Simulation summary

We ran an independent-particle absorption spectrum (r²SCAN, shifted to HSE06's gap) on KSbB₂O₆ [No. 9] (gap: HSE06, wavelength: 589, thickness: 500) and found that its calculated height of the onset of absorption above the band gap is 0.57 eV, its refractive index at 589 nm is 1.68 and its birefringence at 589 nm is 0.085.
When rutile stannic oxide [No. 136] (gap: G0W0, wavelength: 589, thickness: 500) is calculated with an independent-particle absorption spectrum (r²SCAN, shifted to G0W0's gap), the calculated height of the onset of absorption above the band gap is 0.78 eV, the refractive index at 589 nm is 1.94 and the birefringence at 589 nm is 0.075. Measurements on it find a refractive index of 2 (mean index) and a size of the birefringence of 0.098 (cassiterite, at 589 nm).
When the lead titanium oxide Pb₂Ti₃O₈ [No. 12] is calculated with an independent-particle absorption spectrum (r²SCAN, shifted to HSE06's gap), the calculated height of the onset of absorption above the band gap is 0.75 eV, the birefringence at 589 nm is 0.119 and the refractive index at 589 nm is 2.34.
We ran an independent-particle absorption spectrum (r²SCAN+D4, shifted to HSE06's gap) on orthorhombic germanium monoselenide (gap: HSE06, wavelength: 589, thickness: 500) and found that its calculated height of the onset of absorption above the band gap is 0.53 eV, its refractive index at 589 nm is 4.39 and its birefringence at 589 nm is 0.333. Experimentally, it has a refractive index of 4.25 (at 589 nm).
When CdAs₂ (cadmium diarsenide) [No. 98] is calculated with an independent-particle absorption spectrum (r²SCAN+D4, shifted to HSE06's gap), the calculated height of the onset of absorption above the band gap is 0.78 eV, the birefringence at 589 nm is 0.148 and the refractive index at 589 nm is 4.37. When it is measured, the size of the birefringence is 0.36 (at 1300 nm, optically positive, infrared dispersion of the refractive indices).
We ran an independent-particle absorption spectrum (r²SCAN+U, shifted to HSE06's gap) on wolframite-type manganese(II) molybdate (gap: HSE06, wavelength: 365, thickness: 500) and found that its calculated height of the onset of absorption above the band gap is 0.16 eV, its refractive index at 365 nm is 2.75 and its birefringence at 365 nm is 1.064. Experiment gives MnMoO4 (C2/m) a refractive index of 2.11 (mean index, strongly birefringent).
We ran an independent-particle absorption spectrum (r²SCAN, shifted to HSE06's gap) on gamma-diantimony trioxide and found that its calculated height of the onset of absorption above the band gap is 0.45 eV, its birefringence at 589 nm is 0.049 and its refractive index at 589 nm is 2.38. When Sb2O3 (phase not stated) is measured, the refractive index is 2.087 (at 589 nm, 3-coordinate polymorph). When Sb2O3 (valentinite, Pccn) is measured, the size of the birefringence is 0.17 (single crystal).
When CuAu-I ordered GaInAs₂ [No. 115] is calculated with an independent-particle absorption spectrum (r²SCAN+rVV10, shifted to HSE06's gap), the calculated height of the onset of absorption above the band gap is 0.11 eV, the birefringence at 589 nm is 0.026 and the refractive index at 589 nm is 3.87.
We ran an independent-particle absorption spectrum (r²SCAN+rVV10, shifted to HSE06's gap) on LiSiBO₄ [No. 82] (gap: HSE06, wavelength: 589, thickness: 500) and found that its calculated height of the onset of absorption above the band gap is 0.56 eV, its refractive index at 589 nm is 1.60 and its birefringence at 589 nm is 0.002.
We ran an independent-particle absorption spectrum (r²SCAN, shifted to HSE06's gap) on GaAl3N4 [Pm] and found that its calculated height of the onset of absorption above the band gap is 0.03 eV, its birefringence at 589 nm is 0.037 and its refractive index at 589 nm is 2.08.
When MgNi4O8 [R-3m] (gap: HSE06, wavelength: 589, thickness: 200) is calculated with an independent-particle absorption spectrum (r²SCAN+U, shifted to HSE06's gap), the calculated height of the onset of absorption above the band gap is 0.57 eV, the refractive index at 589 nm is 2.85 and the birefringence at 589 nm is 0.563.
We ran an independent-particle absorption spectrum (r²SCAN, shifted to HSE06's gap) on the silver zinc gallium telluride AgZnGaTe₃ [No. 8] and found that its calculated height of the onset of absorption above the band gap is 0.21 eV, its birefringence at 589 nm is 0.492 and its refractive index at 589 nm is 3.28.